Computed values

When VTaCSe2 (space group P3m1) is calculated with LDA, the volume is 15.3 Å³ per atom. We ran PBEsol on Ga5AlAs2Sb4 (space group P3m1) and found that its volume is 26.7 Å³ per atom. We ran PBEsol on In2AlGaS4 (space group P1) and found that its volume is 23.1 Å³ per atom. When intermetallic MgFePt2 (space group P4/mmm) (-0.5% biaxial strain in the (001) plane) is calculated with PBEsol, the volume is 14.3 Å³ per atom. We ran PBEsol on strontium cobalt silicide (SrCoSi) (space group P4/nmm) and found that its volume is 21.9 Å³ per atom. When Cs2MoOF5 (space group I4mm) (-1.2% biaxial strain in the (001) plane) is calculated with HSE06, the volume is 22.1 Å³ per atom. We ran HSE06+D3 on PtN2O2 (space group R-3m) (+3% biaxial strain in the (0001) plane) and found that its volume is 14.3 Å³ per atom. When intermetallic Pd2Cu (space group P63/mmc) is calculated with HSE06, the volume is 14.1 Å³ per atom. We ran HSE06 on LuIn3C6N12 (space group R3) and found that its volume is 14.5 Å³ per atom. In experiments on unstrained AuIn2 (Fm-3m), the volume is 22.91 Å³/atom (diffraction). When intermetallic AuIn2 (space group Fm-3m) (-0.75% uniaxial strain along [110]) is calculated with revTPSS, the volume is 23.3 Å³ per atom. We ran HSE06 on strontium calcium zirconium nitride (SrCaZr2N4) (space group P4mm) and found that its volume is 16.4 Å³ per atom. We ran Stillinger-Weber (force field) on cadmium mercury zinc telluride (CdHgZn2Te4) (space group Cm) and found that its volume is 31.0 Å³ per atom.